Simulation summary

According to DFT-PBEsol, Al2Au3Co3 in Fmmm has a lattice constant a of 7.480 Å, a lattice constant b of 7.603 Å, a lattice constant c of 7.639 Å, a density of 12.56 g/cm³ and a mean distance to the nearest neighbour of 2.666 Å.
At the DFT-r2SCAN level, AlMo4Mg in C2/m shows a lattice constant a of 9.686 Å, a lattice constant b of 3.257 Å, a lattice constant c of 6.527 Å, a density of 7.456 g/cm³, a mean distance to the nearest neighbour of 2.677 Å and a β of the conventional cell of 109.7 °.
According to DFT-PBEsol, Gd2SiMoO8 in I-4 has a lattice constant a of 5.065 Å, a lattice constant c of 11.06 Å, a density of 6.631 g/cm³ and a mean distance to the nearest neighbour of 1.827 Å.
At the DFT-PBEsol level, TiSiC2 in P3m1 (+0.75% biaxial strain in the (0001) plane) shows a lattice constant a of 3.265 Å, a lattice constant c of 5.002 Å, a density of 3.595 g/cm³, a mean distance to the nearest neighbour of 1.916 Å, a shortest distance from Si to its first shell of neighbours of 1.880 Å and a longest distance from Si to its first shell of neighbours of 1.942 Å.
At the PBE+U level, GaMnSrF7 in C2 shows a lattice constant a of 11.11 Å, a lattice constant b of 10.13 Å, a lattice constant c of 5.553 Å and a β of the conventional cell of 119.2 °.
According to DFT-PBE, Cr3Co3B in Fd-3m has a lattice constant a of 10.56 Å.
Experimentally, CrO2 (P42/mnm) has a = 4.423, c = 2.918 Å (rutile, powder XRD) and a density of 4.89 g/cm³ (rutile, X-ray density). According to DFT-PBE, rutile-type chromium dioxide has a lattice constant a of 4.448 Å, a lattice constant c of 2.925 Å, a density of 4.822 g/cm³ and a mean distance to the nearest neighbour of 1.909 Å.
Experimentally, LiFePO4 (olivine, Pnma) has a = 10.33, b = 6.006, c = 4.69 Å (single crystal, 300 K, Pnma setting, powder XRD, on the paper's own axes). Experimentally, unstrained LiFePO4 (olivine, Pnma) has a density of 3.6 g/cm³ (theoretical (X-ray) density). According to DFT-PBEsol, triphylite (lithium iron phosphate) (under biaxial strain of -1% in the (001) plane) (remark: not the ground state) has a lattice constant a of 10.13 Å, a lattice constant b of 5.905 Å, a lattice constant c of 4.712 Å, a density of 3.719 g/cm³, a mean distance to the nearest neighbour of 1.691 Å and a shortest distance from P to its first shell of neighbours of 1.532 Å.
At the rev-vdW-DF2 level, Sn2CuSbBr8 in P4mm shows a lattice constant a of 5.412 Å, a lattice constant c of 13.13 Å, a density of 4.586 g/cm³ and a mean distance to the nearest neighbour of 2.778 Å.
According to DFT-PBEsol, Ni2PdPtGe4 in Pm (under biaxial strain of -1% in the (001) plane) has a lattice constant a of 5.462 Å, a lattice constant b of 3.497 Å, a lattice constant c of 6.043 Å, a density of 10.21 g/cm³, a mean distance to the nearest neighbour of 2.387 Å and a shortest distance from Ni to its first shell of neighbours of 2.363 Å.
When Bi8Te9 (R-3m) is measured, a = 4.41, c = 103 Å. At the PBE+D3(BJ) level, Bi8Te9 in R-3m shows a lattice constant a of 4.411 Å, a lattice constant c of 102.1 Å, a density of 8.167 g/cm³, a mean distance to the nearest neighbour of 3.101 Å, a shortest distance from Bi to its first shell of neighbours of 3.053 Å and a longest distance from Bi to its first shell of neighbours of 3.250 Å.
Experiment gives unstrained MnLiAs (LiMnP type, P4/nmm) a density of 4.02 g/cm³ (measured density). Experiment gives unstrained MnLiAs (P4/nmm) a = 4.262 Å (10 K, neutron powder diffraction). According to DFT-PBEsol, MnLiAs in P4/nmm (under biaxial strain of +0.5% in the (001) plane) has a lattice constant a of 4.092 Å, a lattice constant c of 6.048 Å, a density of 4.486 g/cm³, a mean distance to the nearest neighbour of 2.522 Å, a shortest distance from Mn to its first shell of neighbours of 2.475 Å and a longest distance from Mn to its first shell of neighbours of 2.475 Å.
At the DFT-PBE level, ZnCdMgO3 in Imm2 ([100] axis strained uniaxially by -1.5%) shows a lattice constant a of 3.322 Å, a lattice constant b of 3.375 Å, a lattice constant c of 14.61 Å, a density of 5.070 g/cm³, a mean distance to the nearest neighbour of 2.037 Å and a shortest distance from O to its first shell of neighbours of 1.990 Å.
When unstrained LiCaAlF6 (colquiriite, P-31c) is measured, a = 5.02, c = 9.67 Å. When unstrained LiCaAlF6 (trigonal, P-31c) is measured, the density is 2.99 g/cm³ (300 K). According to DFT-PBEsol, LiCAF in P-31c (under biaxial strain of -1.5% in the (0001) plane) has a lattice constant a of 4.928 Å, a lattice constant c of 9.778 Å, a density of 3.035 g/cm³, a mean distance to the nearest neighbour of 1.881 Å, a shortest distance from Li to its first shell of neighbours of 1.977 Å and a longest distance from Li to its first shell of neighbours of 1.977 Å.
At the PBE+D3(BJ) level, W3NbSe8 in Imm2 (under biaxial strain of -1% in the (010) plane) shows a lattice constant a of 3.284 Å, a lattice constant b of 25.41 Å, a lattice constant c of 5.688 Å, a density of 8.928 g/cm³, a mean distance to the nearest neighbour of 2.537 Å and a shortest distance from Se to its first shell of neighbours of 2.527 Å.
As measured, SrF2 (Fm-3m) at ambient pressure has a = 5.8 Å (300 K) and a density of 4.24 g/cm³ (293 K). According to DFT-PBE, cubic strontium fluoride in Fm-3m (at a pressure of 2 GPa) has a lattice constant a of 5.801 Å, a density of 4.275 g/cm³, a mean distance to the nearest neighbour of 2.512 Å, a shortest distance from F to its first shell of neighbours of 2.512 Å, a longest distance from F to its first shell of neighbours of 2.512 Å and a change in volume of -2.855 %.
At the DFT-PBE level, CoNiSi4 in P4/mmm (-1.5% uniaxial strain along [001]) shows a lattice constant a of 3.835 Å, a lattice constant c of 5.285 Å, a density of 4.912 g/cm³, a mean distance to the nearest neighbour of 2.321 Å, a shortest distance from Ni to its first shell of neighbours of 2.340 Å and a longest distance from Ni to its first shell of neighbours of 2.340 Å.
According to DFT-r2SCAN, MoNbAs4 in Cm has a lattice constant a of 9.216 Å, a lattice constant b of 3.377 Å, a lattice constant c of 7.775 Å, a density of 7.679 g/cm³, a mean distance to the nearest neighbour of 2.588 Å and a β of the conventional cell of 119.2 °.
According to DFT-PBE, ordered In0.5Ga0.5Se0.25Te0.75 in Fmm2 (at a pressure of 4.5 GPa) has a lattice constant a of 6.531 Å, a lattice constant b of 11.25 Å, a lattice constant c of 11.36 Å, a density of 6.616 g/cm³ and a mean distance to the nearest neighbour of 2.734 Å.
According to DFT-r2SCAN, Nb3AsP2 in Cm (under biaxial strain of +1% in the (010) plane) has a lattice constant a of 12.16 Å, a lattice constant b of 3.360 Å, a lattice constant c of 10.19 Å, a density of 6.905 g/cm³, a mean distance to the nearest neighbour of 2.559 Å and a shortest distance from P to its first shell of neighbours of 2.531 Å.
At the DFT-PBEsol level, Mg2CdZnO4 in P4/mmm shows a lattice constant a of 4.395 Å, a lattice constant c of 4.395 Å, a density of 5.681 g/cm³ and a mean distance to the nearest neighbour of 2.197 Å.
According to PBE+D3(BJ), BiSbSeTe2 in Cm has a lattice constant a of 19.92 Å, a lattice constant b of 4.249 Å, a lattice constant c of 7.345 Å, a density of 7.172 g/cm³, a mean distance to the nearest neighbour of 2.937 Å and a β of the conventional cell of 97.84 °.
According to DFT-PBEsol, Ge2HfZrO6 in P4/mmm (at 10 GPa) has a lattice constant a of 5.658 Å, a lattice constant c of 4.001 Å, a density of 6.624 g/cm³, a mean distance to the nearest neighbour of 2.162 Å and a mean distance from the Ge site to its 12 nearest neighbours of 2.829 Å.
At the rev-vdW-DF2 level, Ga3B3N5As in P3m1 shows a lattice constant a of 3.038 Å, a lattice constant c of 20.07 Å, a density of 4.001 g/cm³ and a mean distance to the nearest neighbour of 1.785 Å.